{"compound": "MgTa2O6", "space_group": "P42/mnm", "system": "+0.8% uniaxial strain along [110]", "method": "DD-RSH-CAM", "computed minimum direct band gap [eV]": 5.525, "experiment": "unstrained MgTa2O6 (P42/mnm): band gap 4.28 eV (absorption edge in optical transmission)"}
{"compound": "Cu2Al", "space_group": "No. 11", "method": "PET-OMAD-S (machine-learned potential)", "remark": "without LO-TO splitting", "ω_max(Γ) [cm⁻¹]": 311}
{"compound": "PtRh5", "space_group": "No. 189", "method": "PET-OMat-S (machine-learned potential)", "volume per atom [Å³ per atom]": 14.4}
{"compound": "Fe2CrCSn", "space_group": "No. 123", "method": "hybrid DFT (HSE06)", "remark": "doubtful", "bulk modulus [GPa]": 74}
{"compound": "MgAg2PbSe4", "space_group": "No. 121", "method": "DFT (r2SCAN)", "ΔHf [eV per atom]": -0.49}
{"compound": "Mg2CuAu4", "space_group": "No. 139", "method": "DFT (PBEsol)", "lowest optical phonon frequency at Γ (imaginary shown as negative) [cm⁻¹]": 25.35, "phonon contribution to the basal-plane electrical resistivity at 300 K [micro-ohm cm]": 6.186, "phonon-limited resistivity along the c axis at 300 K [micro-ohm cm]": 7.899, "λe-ph": 0.245, "300 K electron mean free path [nm]": 22.71}
{"compound": "HfPdIn2", "space_group": "No. 123", "method": "PET-MAD-S 1.6 (machine-learned potential)", "volume per atom [Å³ per atom]": 19.3}
{"compound": "TaAl", "space_group": "No. 194", "method": "DFT (r2SCAN)", "near-Fermi-level density of states (DOS, window half-width ≈ 0.2 eV) [states/eV per atom]": 0.427, "⟨vF⟩ [10⁵ m/s]": 6.305, "ħω_p (directional average) [eV]": 5.470, "basal-plane Drude plasma energy ħω_p [eV]": 6.221, "Drude plasma energy ħω_p along the c axis [eV]": 3.516, "directionally averaged resistivity–mean free path product [10⁻¹⁶ Ω m²]": 11.57}
{"compound": "ZnAl2Se4", "space_group": "No. 111", "system": "uniaxial strain ∥ [110]: +0.75%", "method": "DFT (r2SCAN)", "remark": "without LO-TO splitting", "ω_max(Γ) [cm⁻¹]": 405}
{"compound": "Hg8S6SeTe", "space_group": "No. 160", "method": "N12", "remark": "doubtful: it includes the strain energy of another functional's geometry", "ΔHf [eV per atom]": -0.09}
{"compound": "Cs2CaH2F2", "space_group": "No. 139", "method": "BEEF-vdW", "Debye temperature (elastic) [K]": 217.1}
{"compound": "Ti4CoCu3", "space_group": "No. 99", "method": "r²SCAN-L", "ΔHf [eV per atom]": -0.12}
{"compound": "Ga2AlN2P", "space_group": "No. 44", "method": "DFT (PBEsol)", "longest P–X distance (X = first-shell neighbor) [Å]": 2.312}
{"compound": "Ge2SnS2Se", "space_group": "No. 156", "method": "PET-OMat-S (machine-learned potential)", "Voigt–Reuss–Hill shear modulus [GPa]": 19.26, "VRH-averaged elastic modulus E [GPa]": 48.71, "c11 [GPa]": 76.78, "c12 [GPa]": 21.89, "c13 [GPa]": 26.80, "c33 [GPa]": 32.77}
{"compound": "Na4CuI5", "space_group": "Immm", "method": "DD-RSH-CAM", "computed VBM–CBM gap [eV]": 4.81}
{"compound": "MgZrNi2", "space_group": "No. 225", "system": "under +0.75% shear between [001] and [110]", "method": "DFT (r2SCAN)", "near-Fermi-level density of states (DOS, window half-width ≈ 0.2 eV) [states/eV per atom]": 0.688, "⟨vF⟩ [10⁵ m/s]": 4.838, "strain energy per atom [meV per atom]": 0.182, "shear component of the stress tensor [GPa]": 0.504}